Compound, Space group, Method, Remark, Result, measured
sphalerite-type cadmium telluride, -, HSE06, -, computed direct gap E_g^dir 1.54 eV, band gap = 1.44 eV
RbTlC4O4, Cm, DD-r²SCANH with spin-orbit coupling, -, energy by which the lowest direct gap exceeds the band gap with the DD-r2SCANH functional 0.36 eV, -
intermetallic TiCo₂Ir, P4/mmm, r2SCAN, the magnetic order is undecided, largest atomic magnetic moment 1.67 Bohr magnetons; μ_0M 0.64 T; magnitude of the spin polarisation of the Fermi-level density of states 78 %; energetic preference for ferromagnetism over the lowest-lying alternative ordering 3 meV per magnetic atom, -
intermetallic Rb₄BaSrAg₂, R3m, PBEsol with the coupling to phonons, -, Sommerfeld coefficient 14.85 mJ/(mol K²), -